RPBE run on Al3As2Bi in I-4m2, (100) surface, 10.4 Å film finished: valence band maximum below the vacuum level = 4.30 eV
optB88-vdW run on Ga₅NP₃As (100) in No. 44, t_film = 5.6 Å (remark: doubtful: it includes the strain energy of another functional's geometry) finished: surface energy = 0.93 J m⁻²
r²SCAN+D3(BJ) run on Ta3NbS8 in P-3m1 finished: ΔEf = -1.27 eV/atom
PBE run on Ta₂Nb₂CN₃ in No. 156 finished: mean density of states in a window of roughly ±0.4 eV centred on EF = 0.329 states/eV per atom
PBE0@PBE run on GaP in No. 166 finished: calculated bandgap energy = 2.07 eV [experimental value: GaP (zincblende, F-43m): band gap = 2.25 eV (indirect)]
r2SCAN run on TaNbN in No. 157, substitutional O on the N site (site 2 of 2), on 1 of 9 sublattice sites finished: substitution energy = -0.53 eV
SevenNet-l3i5 (machine-learned potential) run on CsCl-type FeAl (110), t_film = 10.2 Å finished: surface energy = 1.55 J m⁻²
PBEsol run on LiAu₃, (111) surface slab, around 9 angstroms thick, outermost gold swapped out for palladium finished: average nearest-neighbor distance = 2.710 angstrom, thickness between the outermost atoms = 6.929 angstrom, first-neighbor distance from a substitutional site to the film's host atoms = 2.670 angstrom
PW91 run on IrCoSi₂ (001) in No. 4, t_film = 13.7 Å finished: workfunction = 4.53 eV
PBE run on TiSi (100) in No. 65, t_film = 7.3 Å finished: workfunction = 3.90 eV
PBEsol run on LiC in Immm finished: a-axis length = 3.573 angstrom, b = 4.808 angstrom, unit cell dimension c = 5.306 angstrom [experimental value: a = 3.656, b = 4.834, c = 5.442 Å (single crystal, powder X-ray diffraction, on the paper's own axes)]
PBEsol run on InGaAlSb₃ (100) in No. 44, t_film = 11.1 Å finished: average nearest-neighbor distance = 2.679 angstrom, film thickness (nucleus to nucleus) = 9.611 angstrom, min. internuclear distance = 2.615 angstrom